Simulation summary

Rb2CuFeF6 (I4/mmm) | r2SCAN+U | mean atomic volume 14 A^3/atom
AgGdS₂ (R-3m) | PBE | mean atomic volume 22 A^3/atom; vs experiment: AgGdS2 (P21): volume 22.65 Å³/atom (diffraction)